compound & symmetry & case & theory & remark & result & observed \\
\hline
β-carborundum & - & - & DFT (r2SCAN) & - & atomic volume 10.3 Å^3/atom & volume = 10.35 Å³/atom (diffraction) \\
ordered Pt$_{2}$Si$_{0.5}$Ge$_{0.5}$ & P$\bar{6}$m2, No. 187 & - & DFT (PBEsol) & - & atomic volume 14.9 Å^3/atom & - \\
Ni$_{2}$CaP$_{2}$ & I4/mmm, No. 139 & - & DFT (r2SCAN) & - & average DOS within approximately ±0.2 eV of the Fermi level 0.410 states/eV per atom & - \\
Nb$_{2}$LiNaO$_{6}$ & R3, No. 146 & uniaxially strained by +3% along [0001] & DFT (PBE) & - & cell parameter a 5.360 Å; length of lattice vector c 14.42 Å; mass density 4.328 g cm⁻³; average nearest-neighbor distance ⟨d$_{NN}$⟩ 1.954 Å; shortest center-to-vertex distance in the O coordination polyhedron 1.879 Å; longest O–neighbour distance in the first coordination sphere 1.880 Å & - \\
TiNbPt4Al2 & P4/mmm & - & DFT (PBE) & - & theoretical bandgap energy 0.00 eV & - \\
NiRuSi$_{4}$ & R$\bar{3}$m, No. 166 & - & DFT (PBE) & - & average DOS within approximately ±0.2 eV of the Fermi level 0.345 states/eV per atom & - \\
Al$_{3}$In$_{2}$NP$_{4}$ & R3m, No. 160 & pressurized to 2 GPa & DFT (PBEsol) & - & atomic volume 19.7 Å^3/atom & - \\
trigonal TiPbAg2O4 & P-3m1 & at a pressure of 4 GPa & revPBE & - & average DOS within approximately ±0.2 eV of the Fermi level 0.490 states/eV per atom; spin polarisation of the electronic states near the Fermi level 50.83 %; maximum local spin moment 0.673 μ_B & - \\
AgCu2In & F-43m & at 6 GPa & DFT (PBEsol) & - & atomic volume 14.5 Å^3/atom & - \\
MnCo$_{3}$ & Pm$\bar{3}$m, No. 221 & (001) plane strained biaxially by +1% & MACE-MPA-0 (machine-learned potential) & - & atomic volume 11.3 Å^3/atom & - \\
MgGeN2 & R-3m & - & PET-OMat-S (machine-learned potential) & - & Voigt–Reuss–Hill shear modulus 139.9 GPa; E$_{VRH}$ 336.6 GPa; elastic modulus C$_{11}$ 427.2 GPa; elastic modulus C$_{12}$ 110.5 GPa; elastic modulus C$_{13}$ 46.84 GPa; elastic modulus C$_{33}$ 440.4 GPa & - \\
TaWN2 & P-6 & - & rev-vdW-DF2 & - & atomic volume 11.1 Å^3/atom & - \\
PtCu & P4mm & -1.5% uniaxial strain along [100] & PET-OMAD-S (machine-learned potential) & - & strain energy E$_{s}$ 2.081 meV per atom; uniaxial tensile stress (negative in compression) -3.515 GPa & - \\
AlBiS$_{3}$ & R3c, No. 161 & pressurized to 0.5 GPa & DFT (PBEsol) & - & atomic volume 20.8 Å^3/atom & - \\
W$_{2}$HfN$_{3}$ & P$\bar{3}$m1, No. 164 & - & MACE-MPA-0 (machine-learned potential) & doubtful: it relaxed to a cell whose proportions differ from the given one's by over 8% & lowest Γ-point phonon frequency excluding acoustic modes (imaginary reported as negative) 58.83 cm^-1 & - \\
Co$_{10}$TiCa & P6/mmm, No. 191 & (0001) plane strained biaxially by -1.5% & DFT (PBE) & doubtful & atomic volume 12.8 Å^3/atom & - \\
SnNi$_{4}$Lu & F$\bar{4}$3m, No. 216 & - & MACE-MPA-0 (machine-learned potential) & - & atomic volume 14.2 Å^3/atom & volume = 14.18 Å³/atom (diffraction) \\
Ga$_{2}$BaH$_{2}$ & P$\bar{3}$m1, No. 164 & uniaxially strained by +1.5% along [0001] & DFT (PBEsol) & - & average DOS within approximately ±0.2 eV of the Fermi level 0.063 states/eV per atom; strain energy E$_{s}$ 0.385 meV per atom; uniaxial tensile stress (negative in compression) 0.732 GPa & - \\
fluorite-type magnesium difluoride & Fm$\bar{3}$m, No. 225 & - & DFT (PBEsol) & - & static dielectric constant ε$_{0}$ 9.5 & MgF2 (phase not stated): static permittivity = 5.5 (radar frequency) \\
ordered GaTe$_{0.5}$Se$_{0.5}$ & P$\bar{6}$m2, No. 187 & pressurized to 3 GPa & GLLB-SC & - & theoretical bandgap energy 0.55 eV & GaTe0.5Se0.5 (alloy, monoclinic, C2/m): band gap = 1.8 eV (nanostructure, photoluminescence) \\
Ag$_{3}$V$_{4}$BaO$_{12}$ & Im$\bar{3}$, No. 204 & - & PBE+U & - & ΔH$_{f}$ -1.90 eV/atom & - \\
NbTaCN & P4/mmm, No. 123 & - & PET-MAD-S 1.6 (machine-learned potential) & - & atomic volume 11.0 Å^3/atom & - \\
SnIn$_{2}$Pd$_{9}$ & P$\bar{3}$m1, No. 164 & - & DFT (r2SCAN) & doubtful & average DOS within approximately ±0.4 eV of the Fermi level 0.542 states/eV per atom & - \\
Bi2Sb2SeTe5 & Cm & - & HSE06@PBE & - & theoretical bandgap energy 0.27 eV & - \\
InCuBr$_{4}$ & P2/m, No. 10 & - & PBE+D3(BJ) & - & mean bond length between the Br site and its 3 nearest neighbours 2.698 Å & - \\
As$_{2}$SeTe$_{2}$ & - & sheet, with the lattice vectors of Sb$_{2}$SeTe$_{2}$ & PET-OMat-S (machine-learned potential) & - & lowest Γ-point phonon frequency excluding acoustic modes (imaginary reported as negative) -61.04 cm^-1 & - \\
ScIn3O6 & R3 & - & DFT-LDA & - & cell parameter a 5.417 Å; length of lattice vector c 14.36 Å; mass density 6.627 g cm⁻³; average nearest-neighbor distance ⟨d$_{NN}$⟩ 2.086 Å & - \\
BaB$_{2}$ZrO$_{6}$ & R$\bar{3}$, No. 148 & - & HSEsol & - & theoretical smallest direct gap 6.111 eV & - \\
TiGe2 & Immm & - & optB88-vdW & - & atomic volume 17.1 Å^3/atom & TiGe2 (Fddd): volume = 15.97 Å³/atom (diffraction) \\
CrLi$_{2}$Se$_{2}$ & P$\bar{4}$m2, No. 115 & - & r2SCAN+rVV10 & doubtful: it includes the strain energy of another functional's geometry & ΔH$_{f}$ -1.01 eV/atom & - \\
K2MnSe2O6 & R-3m & - & PBE+U & - & ΔH$_{f}$ -1.77 eV/atom & - \\
Zn$_{2}$AgAu & P4/mmm, No. 123 & - & DFT (PBEsol) & - & atomic volume 15.2 Å^3/atom & Zn2AgAu (Fm-3m): volume = 15.60 Å³/atom (diffraction) \\